Computed values

[DFT (PBE)] ordered Ga0.5Al0.5N (P3m1, No. 156), (11-20) biaxial strain, ε∥ = +1.5%, ε⊥ = 0: lowest optical phonon at the zone centre (negative if imaginary) = 182.0 cm⁻¹, mean electronic relative permittivity = 5.279, long-wavelength refractive index (mean over directions) = 2.298 [experiment: Ga0.5Al0.5N (alloy, P63mc): electronic permittivity 4.4 (film, in the basal plane, infrared ellipsometry)]
[SevenNet-0 (machine-learned potential)] CuInSn2O6 (Amm2, No. 38): lowest optical phonon at the zone centre (negative if imaginary) = -86.10 cm⁻¹
[DFT (PBEsol)] LiAsF6 (R-3): lowest optical phonon at the zone centre (negative if imaginary) = 90.32 cm⁻¹, mean electronic relative permittivity = 2.059, long-wavelength refractive index (mean over directions) = 1.435, birefringence (extraordinary less ordinary index) = 0.002
[DFT-LDA] wurtzite InSb: lowest optical phonon at the zone centre (negative if imaginary) = 28.39 cm⁻¹
[SevenNet-l3i5 (machine-learned potential)] Ta3Mo3C2N (P3): lowest optical phonon at the zone centre (negative if imaginary) = 97.19 cm⁻¹
[SevenNet-0 (machine-learned potential)] BaTiTe2H2 (Pmm2, No. 25), (100) biaxial strain, ε∥ = +2.25%, ε⊥ = 0: lowest optical phonon at the zone centre (negative if imaginary) = -598.5 cm⁻¹
[PET-MAD-S 1.6 (machine-learned potential)] Hg2Mg4Se3Te3 (P3m1, No. 156): lowest optical phonon at the zone centre (negative if imaginary) = 16.89 cm⁻¹
[DFT (PBEsol)] ScPS4 (I-4): lowest optical phonon at the zone centre (negative if imaginary) = 102.0 cm⁻¹
[PBE+D3] CsAgF2 (P4/mmm, No. 123): lowest optical phonon at the zone centre (negative if imaginary) = -132.5 cm⁻¹
[DFT (PBE)] AgInTe2 (I-42d): lowest optical phonon at the zone centre (negative if imaginary) = 31.04 cm⁻¹
[SevenNet-0 (machine-learned potential)] TiNbCo6 (P4/mmm): lowest optical phonon at the zone centre (negative if imaginary) = 121.1 cm⁻¹
[DFT-LDA] ordered In0.75Ga0.25Sb0.25P0.75 (R3m, No. 160), ε_biax = -0.5% in the (0001) plane: lowest optical phonon at the zone centre (negative if imaginary) = 52.65 cm⁻¹
[DFT (PBE)] MoPtSi (F-43m, No. 216): lowest optical phonon at the zone centre (negative if imaginary) = 211.2 cm⁻¹
[PET-OMat-S (machine-learned potential)] α-Zr (P63/mmc): lowest optical phonon at the zone centre (negative if imaginary) = 59.01 cm⁻¹
[DFT (PBEsol)] defect chalcopyrite HgAl2Se4, (110) biaxial strain, ε∥ = +3%, ε⊥ = 0: lowest optical phonon at the zone centre (negative if imaginary) = 47.09 cm⁻¹
[DFT (PBEsol)] fluorite-type LaH2 (Fm-3m): lowest optical phonon at the zone centre (negative if imaginary) = 838.0 cm⁻¹
[DFT (PBE)] NaPt2 (Fd-3m, No. 227), fixed CaPt2 cell: lowest optical phonon at the zone centre (negative if imaginary) = 75.90 cm⁻¹
[PET-OMAD-S (machine-learned potential)] GaSb, sheet: lowest optical phonon at the zone centre (negative if imaginary) = -76.53 cm⁻¹
[DFT-LDA] t-Te: lowest optical phonon at the zone centre (negative if imaginary) = 79.24 cm⁻¹
[DFT (PBE)] ordered W0.5Mo0.5O2 (Cmmm, No. 65), under uniaxial strain of +1.5% in the [010] direction, other dimensions fixed: lowest optical phonon at the zone centre (negative if imaginary) = 155.0 cm⁻¹
[DFT (PBE)] SnC5Si2 (P3m1, No. 156): lowest optical phonon at the zone centre (negative if imaginary) = 87.16 cm⁻¹
[DFT (PBEsol)] fluorite-type SnO2 (Fm-3m, No. 225), fixed ZrO2 cell: lowest optical phonon at the zone centre (negative if imaginary) = 322.2 cm⁻¹
[DFT-LDA] SnTiS2Se2 (P3m1, No. 156): lowest optical phonon at the zone centre (negative if imaginary) = 29.28 cm⁻¹
[GFN1-xTB (tight binding)] Al3P2As (P3m1, No. 156): lowest optical phonon at the zone centre (negative if imaginary) = 60.49 cm⁻¹